rocksalt germanium selenide, under 4.5 GPa pressure by GGA-PBEsol → volume 20.2 Å³ per atom [lab value: GeSe (Pnma) at ambient pressure: volume 22.91 Å³/atom (diffraction)]
half-Heusler TiPtSn (space group F-43m) by GW (G0W0@PBE) → computed band gap 1.00 eV
Fe₃CoNi₂ (space group C2/m, monoclinic), +2% uniaxial deformation along [001], cell otherwise fixed by EAM (force field) → energy relative to the unstrained cell 3.165 meV/atom, uniaxial stress, positive in tension 4.282 GPa
ordered Cd₀.₅Hg₀.₅Se₀.₂₅S₀.₂₅Te₀.₅ (space group Pmm2, orthorhombic), under biaxial strain of -2.25% in the (010) plane, other dimensions fixed by GGA-PBEsol → mean distance to the nearest neighbour 2.602 Å, shortest distance from Se to its first shell of neighbours 2.607 Å, longest distance from Se to its first shell of neighbours 2.660 Å
cubic BaZrO3 (space group Pm-3m) by HSE06@PBE → computed smallest direct gap 5.276 eV [lab value: smallest direct gap 4.89 eV (cubic perovskite, UV-visible transmittance)]
SrTiNi₂Zn (space group Amm2, orthorhombic), (001) in-plane biaxial strain of -2% by r²SCAN → lattice constant a 3.171 Å, lattice constant b 3.696 Å, lattice constant c 15.37 Å, density 5.867 g/cm³, mean distance to the nearest neighbour 2.487 Å, shortest distance from Sr to its first shell of neighbours 3.002 Å
Ta₃Zr₂NbN₃ (space group Cm, monoclinic), (001) in-plane biaxial strain of +1.5% by LDA → density of states within about 0.2 eV of the Fermi level 0.354 states/eV per atom
CdZnCrO₄ (space group P4₃22, tetragonal) by PBE+U → lattice constant a 6.281 Å, lattice constant c 8.489 Å